Computed values

crystal	symmetry	case	functional	remark	result	experimental value
ScSbO4	P21/c	-	r²SCAN+D3(BJ)	-	computed band gap 3.06 eV	-
TiAg3Se4	P-43m	-	DFT (PBEsol)	without LO-TO splitting	highest Γ-point phonon frequency 317 1/cm	-
Au2AgZn	P4/mmm	under an applied pressure of 12 GPa	HISS	-	cell volume per atom 15.4 Å³/atom	-
Ru7Rh	Fmm2	-	r2SCAN meta-GGA	-	cell volume per atom 13.5 Å³/atom	-
TiIrCoAl	F-43m	under an applied pressure of 16 GPa	r2SCAN meta-GGA	-	N(E) within ~0.2 eV of EF 0.259 states/eV per atom; avg. Fermi velocity vF 4.629 10⁵ m/s; near-EF spin polarization 99.99 %; largest single-site spin moment (m_max) 1.194 Bohr magnetons	-
K5CuSb2	R-3m	-	DFT (PBEsol)	-	cell volume per atom 34.9 Å³/atom	-
CaZrSb2	Cm	-	r2SCAN meta-GGA	-	unit cell dimension a 7.310 Å; b-axis length 4.218 Å; length of lattice vector c 7.845 Å; ρ_calc 5.413 g/cm^3; average nearest-neighbor distance 2.998 Å; average distance between Zr and its 6 nearest neighbours 2.950 Å	-
BaRh3B2	P6/mmm	-1% biaxial strain in the (0001) plane	r2SCAN meta-GGA	-	cell volume per atom 13.9 Å³/atom	-
ZrSiO4	I41/amd	+3% biaxial strain in the (110) plane	r²SCAN+D3(BJ)	-	static dielectric constant κ 13.7	unstrained ZrSiO4 (zircon, I41/amd): static permittivity 12 (293 K)
Zr2AgAl	P4/mmm	+0.5% [110] uniaxial strain	r²SCAN+SOC	-	cell volume per atom 19.4 Å³/atom	-
SbSO	I4/mmm	-1% [110] uniaxial strain	r2SCAN meta-GGA	-	computed band gap 0.00 eV	-
Au	Fm-3m	+1.5% [111] uniaxial strain	MS0	-	computed band gap 0.00 eV	unstrained Au (Fm-3m): band gap 0 eV (a metal, no gap)
Pd3Cu2Ge	Cmmm	-2% [010] uniaxial strain	HSE06 hybrid DFT	-	computed band gap 0.00 eV	-
ZnSe	R3m	-2% (0001) biaxial strain	r2SCAN meta-GGA	-	computed smallest valence-to-conduction band gap at the same k-point 1.905 eV	ZnSe (F-43m): band gap 2.7 eV (p-type)
Ag2CdSiTe4	I-42m	-	PET-MAD-S 1.6+D3(BJ) (machine-learned potential)	-	elastic stiffness constant C44 21.16 GPa; ν_VRH 0.365; polycrystalline longitudinal elastic wave velocity vl 3.372 km s⁻¹; S-wave velocity of the polycrystalline material 1.555 km s⁻¹; ΘD (elastic) 166.0 K	-
Ba2LaRuO6	P-1	-0.5% (100) biaxial strain	r2SCAN meta-GGA	not the ground state	cell volume per atom 15.6 Å³/atom	unstrained Ba2LaRuO6 (P-1): volume 15.59 Å³/atom (diffraction)
NaLuRuH6	F-43m	-	PET-OMAD-S (machine-learned potential)	-	lowest zone-center optical phonon frequency (negative if imaginary) 111.8 1/cm	-
Ba2PbF6	Immm	-	optB88-vdW	without LO-TO splitting	highest Γ-point phonon frequency 322 1/cm	-
ordered Ti0.25Zr0.75	Pm-3m	-	DFT (PBEsol)	-	electron-phonon resistivity at 300 K 38.8 uOhm cm	-
SnS2	I-42d	-	DFT (PBEsol)	-	cell volume per atom 27.7 Å³/atom	-
NaAlSe2	C2	-	DFT-LDA	doubtful: it includes the strain energy of another functional's geometry	E_form -0.94 eV per atom	-
KNO3	R3m	+0.5% (10-10) biaxial strain	r2SCAN meta-GGA	doubtful	conduction-band effective mass 2.82 m₀	-
ordered SnCd2Se0.5Te2.5	P3m1	-	DFT (PBEsol)	-	modulus of rigidity (Hill average) 23.17 GPa; isotropic Young's modulus in the Voigt–Reuss–Hill (VRH) scheme 60.93 GPa; elastic stiffness constant C11 83.70 GPa; elastic stiffness constant C12 39.57 GPa; elastic stiffness constant C13 42.09 GPa; elastic stiffness constant C33 78.97 GPa	-
ordered Cd0.8Zn0.2S0.6Te0.4	R3m	-	SevenNet-0+D3(BJ) (machine-learned potential)	-	lowest zone-center optical phonon frequency (negative if imaginary) 16.49 1/cm	-